| Formula | Space group | Case | Functional | Remark | Result | experimental value |
|---|---|---|---|---|---|---|
| CoNb8 | I4/mmm | - | PBEsol | without LO-TO splitting | highest zone-center phonon frequency 230 cm-1 | - |
| Zn2RbBO3Cl2 | R32 | zinc-site cadmium, 12.5% Cd substitution | HSE06 | - | lattice constant a 5.005 Å; lattice constant c 28.05 Å; mean distance from the doped site to its 3 nearest neighbours 2.157 Å; change in volume per atom 1.968 % | - |
| Ir2Si | Pnma | Co substituting for Ir (site 1 of 2), 1 in 16 | optB88-vdW | doubtful: it includes the strain energy of another functional's geometry | substitution energy 0.12 eV | - |
| CuPd2Ta | P4/mmm | (110)-oriented surface, t_film = 8.0 Å | EAM (force field) | - | surface energy 1.57 J/m2 | - |
| WC-type RuB | - | (11-20)-oriented surface, t_film = 7.1 Å | WC | - | density of states within about 0.2 eV of the Fermi level 0.564 states/eV per atom | - |
| NiSc2As | Amm2 | (010)-oriented surface, t_film = 9.1 Å | r2SCAN+rVV10 | - | work function 3.97 eV | - |
| AsS2 | P21 | Al substituting for S (site 4 of 8), 1 in 16 | HSE06 | - | calculated widest gap near the Fermi level 0.895 eV; calculated gap between filled and empty levels 0.000 eV | - |
| cubic AlSb | - | - | GW (G₀W₀@r2SCAN) | - | calculated band gap 1.89 eV | band gap = 1.6 eV |
| CaSrNH | Imma | - | vdW-DF3-opt2 | - | energy of mixing from Sr2NH and Ca2NH in the Fd-3m structure 21.62 meV/atom | - |
| Mn4MoV | F-43m | manganese-site iron, 1 out of 16 | HSE06 | - | density of states within about 0.4 eV of the Fermi level 0.811 states/eV per atom | - |
| ordered Cd0.6Hg0.4Se0.2Te0.8 | R3m | (11-20)-oriented surface, t_film = 4.5 Å | HSE06 | - | calculated band gap 2.38 eV | - |
| BaSr2CaSe4 | P2/m | Sb substituting for Se (next to 2 Ba, 1 Ca and 3 Sr), 1 in 16 | HSE06 | doubtful | substitution energy 3.61 eV | - |
| ZnCuF5 | C2/c | - | r2SCAN | not the ground state | calculated widest gap near the Fermi level 3.759 eV; calculated gap between filled and empty levels 0.296 eV | - |
| PdBaN | P4_2/mmc | - | r2SCAN | - | lattice constant a 3.913 Å; lattice constant c 8.240 Å | - |
| ordered Mg0.375Cd0.5Zn0.125O | Pmm2 | oxygen-site fluorine (next to 5 Cd and 1 Zn), 6.25% F substitution | HSE06 | - | calculated widest gap near the Fermi level 1.533 eV; calculated gap between filled and empty levels 0.000 eV | - |
| SnLaSbO6 | P312 | (11-20)-oriented surface, t_film = 8.0 Å | HSE06 | - | electron affinity 4.04 eV | - |
| AlZnCu2Se4 | I-42m | aluminum-site gallium, 1 out of 4 | SCAN+rVV10 | doubtful: it includes the strain energy of another functional's geometry | substitution energy 0.82 eV | - |
| Cd2MgS3 | Cm | cadmium-site gallium (site 4 of 4), 1 out of 12 | HSE06 | - | calculated widest gap near the Fermi level 2.518 eV; calculated gap between filled and empty levels 0.000 eV | - |
| BiAu2Mg | P4/mmm | (110)-oriented surface, t_film = 9.7 Å | r2SCAN+D4 | - | work function 4.08 eV | - |
| CaRhIrSn2 | P4/nmm | - | r2SCAN | - | density of states within about 0.4 eV of the Fermi level 0.485 states/eV per atom | - |
| Ag2SO3 | P2_1/c | sulfur-site gallium, 1 out of 8 | WC | - | net spin moment of the cell 0.963 μB; largest spin moment on one atom 0.205 μB | - |
| Pd3TiSr2As4 | P-4m2 | strontium-site barium, 25% Ba substitution | TM | - | density of states within about 0.4 eV of the Fermi level 0.504 states/eV per atom | - |
| CoMn2Cr | P4/mmm | (110)-oriented surface, t_film = 6.0 Å | PBEsol | doubtful | work function 4.88 eV | - |
| PdCa2H4 | I4/mmm | (100)-oriented surface, t_film = 3.5 Å | PET-OMAD-S (machine-learned potential) | - | surface energy 0.71 J/m2 | - |